* Cu3AsSe3S (space group Cm): RPBE adsorption energy of OH calculated with the RPBE functional 0.60 eV, adsorption energy of OOH calculated with the RPBE functional 4.07 eV, RPBE adsorption energy difference (OH minus OOH) -3.47 eV
* CuHgInTe3 (space group I-42d): r2SCAN meta-GGA volumetric mass density 6.60 g/cc, signed distance to the hull of all other phases (positive above) 2 meV/atom, cohesive energy 2.57 eV atom⁻¹
* Ca2In2S5 (space group P-3m1): rev-vdW-DF2 total magnetic moment per atom 0.0 Bohr magnetons per atom
* Ca3ZnMnO6 (space group R-3c): HSE06 hybrid DFT calculated lowest direct bandgap 4.38 eV
* NaBa3NbO6 (space group R-3c): r2SCAN meta-GGA average volume per atom 17 Å3/atom
* Sc3MoO6 (space group R-3): r2SCAN+U+rVV10 heat of formation -3.4 eV atom⁻¹
* LuAg8Mg16Ga7Te32 (space group I-42m), (101) surface: r2SCAN meta-GGA surface formation energy 0.4 J/m2
* Fe6Ga2N (space group P4/mmm): r2SCAN meta-GGA volumetric mass density 7.80 g/cc, signed distance to the hull of all other phases (positive above) 99 meV/atom, cohesive energy 4.38 eV atom⁻¹, N(E_F) 0.33 per eV per atom
* Hg3Te2Se (space group Cc): r2SCAN meta-GGA volumetric mass density 7.75 g/cc, signed distance to the hull of all other phases (positive above) 7 meV/atom, cohesive energy 1.62 eV atom⁻¹, N(E_F) 0.01 per eV per atom
* TmRu3B2 (space group P6/mmm): r2SCAN meta-GGA compression modulus 242 GPa
* lanthanum gallium garnet (space group Ia-3d): HSE06 hybrid DFT calculated lowest direct bandgap 4.77 eV, volumetric mass density 6.28 g/cc, signed distance to the hull of all other phases (positive above) -10 meV/atom
* BaPbSi2O6 (space group P21): r2SCAN+rVV10 modulus of rigidity (G) 27 GPa, modulus of elasticity in tension 68 GPa
* tennantite (Cu12As4S13): r2SCAN meta-GGA heat of formation -0.3 eV atom⁻¹ [experiment: formation enthalpy = -674 kJ/mol (at 298 K, by electromotive force measurements)]
* Y3Ru (space group Pnma): r2SCAN meta-GGA (remark: another defect is cheaper) lowest antisite pair formation energy 4.28 eV
* MgIn7Nb8F48 (space group R-3): GGA-PBEsol volumetric mass density 3.09 g/cc, signed distance to the hull of all other phases (positive above) 18 meV/atom, N(E_F) 0.38 per eV per atom
* LiSb3O8 (space group P21/c): r2SCAN meta-GGA calculated hydrostatic band-gap deformation potential (∂E_g/∂ ln V) -7.40 eV, pressure coefficient of the energy gap (dE_g/dp) 49.0 meV per GPa, calculated volume deformation potential of the minimum direct band gap -7.40 eV
* Ba2HoCu2CoO7 (space group Pmmm), boron interstitial (B(i)): r2SCAN+U (remark: 4f moments left out) binding energy of a single interstitial B atom 3.97 eV, relaxation volume Ω_rel of an interstitial boron atom 37.1 Å3, change in total cell magnetisation on addition of one boron atom 1 μB
* (110)-oriented NaTl3Se4 surface (space group P4/mcc): r2SCAN+rVV10 E_vac − E_VBM 4.8 eV
* V3Al2C (space group P4132): r2SCAN meta-GGA total magnetic moment per atom 0.0 Bohr magnetons per atom
* Mg2Sn2Sb3P (space group C2): r2SCAN meta-GGA r2SCAN-calculated ε_inf 11.32
* GeAs4Te7 (space group P-3m1), (10-13) surface: r2SCAN meta-GGA surface formation energy 0.2 J/m2
* La3YO6 (space group R-3): r2SCAN+rVV10 modulus of rigidity (G) 45 GPa, modulus of elasticity in tension 121 GPa
* NaGeTaO5 (space group C2/c): r2SCAN meta-GGA volumetric mass density 5.77 g/cc, signed distance to the hull of all other phases (positive above) -10 meV/atom, cohesive energy 5.89 eV atom⁻¹
* Mo9NiSi6 (space group I-42m): r2SCAN meta-GGA volumetric mass density 8.13 g/cc, signed distance to the hull of all other phases (positive above) 41 meV/atom, cohesive energy 5.58 eV atom⁻¹, N(E_F) 0.52 per eV per atom
* Mg14CdSn (space group P-6m2): r2SCAN meta-GGA average volume per atom 22 Å3/atom
* CaYCu (space group Cmcm): r2SCAN+rVV10 volumetric mass density 3.79 g/cc, signed distance to the hull of all other phases (positive above) 50 meV/atom, cohesive energy 3.67 eV atom⁻¹, N(E_F) 0.98 per eV per atom
* (001)-oriented ScMgGa2 surface (space group Amm2): r2SCAN meta-GGA ΔE_ads of undissociated H2 at the r²SCAN level -0.19 eV
* ZrTi2N (space group Cmmm): r2SCAN meta-GGA volumetric mass density 5.49 g/cc, signed distance to the hull of all other phases (positive above) -14 meV/atom, N(E_F) 0.37 per eV per atom
* Zn8Ga15Ge8SbN32 (space group I-4): r2SCANh average volume per atom 11 Å3/atom
* LiMg2Ag2 (space group I4/mmm), (110) surface: r2SCAN meta-GGA surface formation energy 0.8 J/m2
* Cu4O(AsO4)2 (space group P21/c): r2SCAN meta-GGA average volume per atom 12 Å3/atom [experiment: Cu4O(AsO4)2 (Pnma): volume = 12.16 Å³/atom (diffraction)]
* BaCa2Ti2O7 (space group I4/mmm): the study of doping limits (r2SCAN, against HSE06's band edges) VBM-referenced Fermi energy at the hole-doping limit 1.18 eV